Calculated properties

## KAl(CO3)2 in R-3
r2SCAN+rVV10 results
volume: 11.2 Å³/atom

## cubic KTaO₃ in Pm3̄m
r2SCAN+rVV10 results
volume: 12.6 Å³/atom
lab value: volume = 12.69 Å³/atom (298 K, diffraction)

## Rb4PdZnSb2 in C2/m
DFT (r2SCAN) results
volume: 36.6 Å³/atom

## tetragonal NpRu₂Si₂ in I4/mmm
DFT-PBE results
volume: 16.7 Å³/atom
lab value: volume = 16.33 Å³/atom (diffraction)